Simulation summary

We ran MACE-MPA-0 (machine-learned potential) on HfZrIr6B (#216) and found that its bulk elastic modulus is 292 GPa. When Ge2Bi3SbTe8 (#8) is calculated with DFT-LDA (remark: doubtful: it includes the strain energy of another functional's geometry), the formation enthalpy is -0.14 eV atom⁻¹. We ran DFT-LDA on the (100) surface of Y4Ga2O (#139) (6.7 Å thick) and found that its electronic density of states near the Fermi level (within about 0.2 eV) is 1.031 states/eV per atom. We ran DFT-LDA on InGa3N3As (Cm) and found that its electronic density of states near the Fermi level (within about 0.4 eV) is 0.067 states/eV per atom. When S substituting for As (site 2 of 5) in InAl5As5Sb (Pm) (1 in 20) is calculated with mBEEF, the calculated largest eigenvalue gap in the neighborhood of the Fermi level is 1.331 eV and the calculated energy gap between occupied and unoccupied states is 0.000 eV. We ran PBEsol+D3(BJ) on the (010) surface of Al2BAs3 (Imm2) (11.4 Å film) and found that its calculated smallest direct gap is 0.773 eV. We ran GGA-PBEsol on the (11-20) surface of RuRhCoAl3 (#156) (6.2 Å thick) and found that its electronic density of states near the Fermi level (within about 0.2 eV) is 0.768 states/eV per atom. Experiment gives ScAu (Pm-3m) a = 3.37 Å (diffraction). When ScAu (#221) is calculated with r²SCAN, the lattice constant a is 3.384 Å. We ran WC on CuAlSeTe (#9) and found that its directional harmonic mean hole mass ⟨1/mh*⟩⁻¹ is 0.296 m_e. When the (100) surface of LaSnO (#129) (4.0 Å thick) is calculated with r²SCAN, the WF is 3.35 eV. When La2Rh5B4 (#69) is calculated with r2SCAN+rVV10, the electronic density of states near the Fermi level (within about 0.4 eV) is 0.320 states/eV per atom. When Ga substituting for Cu in B2 PdCu (Pm-3m) (6.25% Ga) is calculated with GGA-PBEsol, the electronic density of states near the Fermi level (within about 0.4 eV) is 0.742 states/eV per atom. When Sr2TaNbO6 (#225) is calculated with r²SCAN, the formation enthalpy is -3.15 eV atom⁻¹. We ran r²SCAN on the (101) surface of SrNi2Ge2 (#139) (11.5 Å thick) and found that its average nearest-neighbor distance is 2.452 Å, its separation of the film's two opposite outermost atomic planes is 10.45 Å and its shortest nearest-neighbor distance is 2.247 Å. We ran MACE-MPA-0 (machine-learned potential) on Rb2Na2Cu2SbP (#6) (remark: doubtful: the cell and its end members may not have kept one structure) and found that its RbNaCuP–RbNaCuSb mixing energy (P21/m endmembers as reference) is 13.21 meV per atom. When Ti substituting for W (next to 12 V and 2 W) in V13W3 (Amm2) (1 in 6) is calculated with GGA-PBEsol, the electronic density of states near the Fermi level (within about 0.4 eV) is 1.425 states/eV per atom.